DFT results

Measurements on the (111) surface of Al (Fm-3m) find a work function of 4.25 eV (fcc, (111) face). Within r²SCAN+rVV10 on rescaled PBEsol geometries, the (111) surface of Al (space group Fm-3m) (unreconstructed) (remark: not checked against measurements) is found to have an E_vac − EF of 4.15 eV.